First-principles data

LiAuF4 (C2/m) was studied in HSE06, where its formation energy per atom equals -1.8 eV per atom.
Within r2SCAN+D4, tetragonal GeAs (P-4) is found to have a volume of 23 Å^3/atom.
Within r²SCAN, trigonal La7CoN2 (P-3m1) is found to have a formation energy per atom of -0.6 eV per atom.
trigonal GeSbI2 (P-3m1) was studied in HSE06, where its calculated min. direct gap equals 1.32 eV.
Within r2SCAN+U, monoclinic Li2CoSiO4 (Cm) is found to have a formation energy per atom of -2.4 eV per atom.
Within r²SCAN, cubic Co2GeO4 (Fd-3m) is found to have a volume of 10 Å^3/atom.
Within r2SCAN+rVV10, rhombohedral Na3Ag3W2O6F6 (R-3) is found to have a shear modulus of 15 GPa and a Young's modulus (Y) of 41 GPa.
Within HSE06, rhombohedral AgMgF3 (R-3) is found to have a calculated min. direct gap of 3.98 eV, a calculated density of 4.58 g cm⁻³ and a formation energy with respect to competing phases of 25 meV atom⁻¹.
monoclinic BaMnO2 (C2/c) (transition: Néel) was studied in r2SCAN+U fit to orders, Monte Carlo, where its Néel temperature TN from a fit to the energies of magnetic orderings equals 294 K.
K10I9 (C2/m) was studied in r2SCAN+rVV10, where its calculated electronic band gap equals 0.3 eV.
Within r²SCAN, tetragonal CrZnAl2 (I4/mmm) is found to have a total magnetic moment per atom of 0.0 Bohr magnetons per atom.
Within r2SCAN+rVV10, trigonal K2GeTeO6 (P-31c) is found to have a shear modulus of 46 GPa and a Young's modulus (Y) of 118 GPa.
Within HSE06, hexagonal MoSi2N4 (P-6m2) is found to have a calculated electronic band gap of 2.3 eV. In experiments on MoSi2N4 (P-6m2), the band gap is 1.94 eV (film, 2D layer grown by CVD).
tetragonal K3Bi8 (P-4m2) was studied in r²SCAN, where its calculated electronic band gap equals 0.0 eV.
Within r²SCAN, rhombohedral MgAc2ZrO6 (R-3) is found to have a total magnetic moment per atom of 0.0 Bohr magnetons per atom.
NaCrSe2 (Fd-3m) was studied in r²SCAN, where its calculated density equals 4.75 g cm⁻³, its formation energy with respect to competing phases equals 26 meV atom⁻¹ and its atomisation energy per atom equals 3.48 eV per atom.
Within r²SCAN, Ni2SiP (Pmn21) is found to have a shear modulus of 60 GPa and a Young's modulus (Y) of 161 GPa.
hexagonal LiScCl2 (P63/mmc) was studied in r2SCAN+rVV10, where its volume equals 17 Å^3/atom.
TeO3 (P6322) was studied in HSE06, where its calculated electronic band gap equals 1.9 eV. In the lab, TeO3 (VF3-type rhombohedral (phase I, beta-TeO3), R-3c) shows a band gap of 3.25 eV (powder).
BaFe2Se4 (I422) was studied in r²SCAN, where its formation energy per atom equals -1.0 eV per atom.
Within HSE06, tetragonal OsNCl3 (P42nm) is found to have a calculated min. direct gap of 1.77 eV.
Within r²SCAN, tetragonal ordered InAs0.5P0.5 (P-4m2) is found to have a calculated min. direct gap of 0.52 eV.
orthorhombic Cs2SrICl3 (Pbcm) was studied in r2SCAN+rVV10, where its calculated density equals 3.41 g cm⁻³, its formation energy with respect to competing phases equals 36 meV atom⁻¹ and its atomisation energy per atom equals 3.69 eV per atom.
monoclinic Zr5FeAl4 (Cm) was studied in r²SCAN, where its total magnetic moment per atom equals 0.0 Bohr magnetons per atom.
Within r2SCAN+rVV10, graphite (C) (P63/mmc) is found to have a formation energy per atom of 0.0 eV per atom. Experiment gives C (diamond, Fd-3m) a formation enthalpy of 1.9 kJ/mol (298 K, calorimetry).
Within r2SCAN0, β-K2CO3 (C2/c) is found to have a total magnetic moment per atom of 0.0 Bohr magnetons per atom.
tetragonal LaMnSiO (P4/nmm) was studied in r²SCAN, where its total magnetic moment per atom equals 0.0 Bohr magnetons per atom.
cubic Ru2HfGe (Fm-3m) was studied in PBE, where its calculated density equals 12.27 g cm⁻³, its atomisation energy per atom equals 6.53 eV per atom and its N(EF) equals 0.03 per eV per atom.
orthorhombic Ag3Ni2F7 (Amm2) (start: HSE06) was studied in spin-polarised G0W0@HSE06, where its HSE06+G0W0 offset of the lowest empty d level above the conduction band minimum equals 2.79 eV.
hexagonal Gd2Lu3Pb3 (P63/mcm) was studied in r²SCAN, where its calculated electronic band gap equals 0.0 eV.
Within r²SCAN, Li2Fe2OSe3 (C2) is found to have a volume of 19 Å^3/atom.
Within r2SCAN+rVV10, orthorhombic RbNa2BO3 (Pmmn) is found to have a formation energy per atom of -2.1 eV per atom.